Task: estimate the PET-OMAD-S+D3(BJ) (machine-learned potential) result for cristobalite-type boron arsenate (uniaxial [110] strain of +1%).
Answer: volume 11.4 Å³/atom
Measurements on unstrained BAsO4 (I-4) find a volume of 11.26 Å³/atom (diffraction).

Task: estimate the rev-vdW-DF2 result for GaN (gallium(III) nitride) [P-6m2].
Answer: volume 13.6 Å³/atom
In experiments on GaN (P63mc), the volume is 11.52 Å³/atom (diffraction).

Q: What does PBEsol give for the hafnium niobium oxide HfNb3O8 [Immm] (ε_biax = -1.6% in the (001) plane)?
A: The volume is 11.6 Å³/atom.

Task: estimate the SevenNet-0 (machine-learned potential) result for stannite Cu2HgGeS4 [I-42m] (+1% biaxial strain in the (001) plane).
Answer: volume 20.6 Å³/atom
In the lab, unstrained Cu2HgGeS4 (I-42m) shows a volume of 19.84 Å³/atom (diffraction).

Q: What does r2SCAN+D3(BJ) give for the tantalum tungsten selenide TaWSe4 [P-3m1] (ε_biax = +0.5% in the (0001) plane)?
A: The volume is 21.5 Å³/atom.

Task: estimate the GFN1-xTB (tight binding) result for InGaN2 [P-4m2] (+0.5% biaxial strain in the (001) plane).
Answer: volume 14.9 Å³/atom

Q: What does PBE give for MnFePtPd [Pmmm] (remark: not the ground state)?
A: The volume is 14.5 Å³/atom.

Task: estimate the PBEsol result for the scandium gallium aluminum oxide Sc2GaAlO6 [Cm].
Answer: volume 11.5 Å³/atom

Q: What does PET-MAD-S 1.6+D3(BJ) (machine-learned potential) give for the lead hafnium titanium oxide Pb2HfTiO6 [Fm-3m]?
A: The volume is 13.0 Å³/atom.

Q: What does MACE-MPA-0 (machine-learned potential) give for TaSi2 (tantalum disilicide) [Fddd]?
A: The volume is 14.5 Å³/atom.
Measurements on TaSi2 (P6422) find a volume of 14.47 Å³/atom (diffraction).

Task: estimate the WC result for cubic BaTiO3 [Pm-3m] (-2% biaxial strain in the (001) plane).
Answer: volume 12.3 Å³/atom
As measured, unstrained BaTiO3 (Pm-3m) has a volume of 13.61 Å³/atom (diffraction).

Q: What does rSCAN give for D022 niobium trialuminide?
A: The volume is 15.7 Å³/atom.

Task: estimate the PET-OMAD-S (machine-learned potential) result for Sc4AlN5 [C2/m] (+1.5% biaxial strain in the (010) plane).
Answer: volume 10.9 Å³/atom

Q: What does PBEsol give for Pb4SnS2Te3 [C2/m] (ε_biax = -1% in the (001) plane)?
A: The volume is 29.5 Å³/atom.

Q: What does PBE give for the magnesium cadmium telluride MgCdTe2 [R3m]?
A: The volume is 35.3 Å³/atom.

Q: What does PBE give for RuCo2NiSi8 [R3m] (-1% biaxial strain in the (10-10) plane)?
A: The volume is 13.4 Å³/atom.